DFT results

According to SevenNet-0 (machine-learned potential), Sn₂SiGeO₈ (P1, #1) has a volume of 19 Å³ per atom. According to PBE+D3(BJ), B1 muriate of potash has a volume of 31 Å³ per atom. In the lab, it shows a volume of 30.94 Å³/atom (diffraction).